trigonal WMoSe3Te (P3m1), neutral Te-on-Mo antisite defect (TeMo), 24-atom supercell, referenced to the pure elements
functional: PET-MAD-S 1.6+D3(BJ) (machine-learned potential)
formation energy: 4.94 eV

trigonal Au3AgIn (P3m1)
functional: GGA-PBE
remark: doubtful
density of states within about 0.4 eV of the Fermi level: 0.384 states/eV per atom

orthorhombic Ag3In (Fmmm)
functional: r²SCAN
calculated band gap: 0.00 eV

tetradymite (Bi2Te2S)
functional: HSEsol
calculated band gap: 0.65 eV
expt.: band gap 0.22 eV (polycrystal, from the Seebeck coefficient against temperature)

CdSn2O3 (C2/m), (100) surface, 9.1 Å film
functional: r²SCAN
surface energy: 0.60 J/m²

tetragonal CdPb3O4 (P4mm), 2D sheet, thickness of 2 layers
functional: rev-vdW-DF2
calculated smallest direct gap: 1.581 eV

monoclinic Sb2AsPO10 (C2)
functional: GGA-PBE
lattice constant a: 6.871 Å
lattice constant b: 8.466 Å
lattice constant c: 7.188 Å

epsilon-indium monoselenide
functional: PET-MAD-S 1.6+D3(BJ) (machine-learned potential)
volume: 29.3 Å³ per atom

tetragonal LuNi4P2 (P4_2/mnm), (001) surface plane, t_film = 7.1 Å
functional: GGA-PBE
remark: doubtful: it includes the strain energy of another functional's geometry
surface energy: 1.83 J/m²

PtNiGeSi, (010) surface slab, slab thickness of about 12 Å
functional: WC
density of states at the Fermi level: 0.527 states/eV per atom

monoclinic Mg2Zn3O5 (C2/m), (100) surface plane, t_film = 6.8 Å
functional: GGA-PBE
surface energy: 0.80 J/m²

tetragonal Al3PAs2 (I-4m2)
functional: PBE+D3
remark: doubtful: it includes the strain energy of another functional's geometry
formation energy: -0.53 eV per atom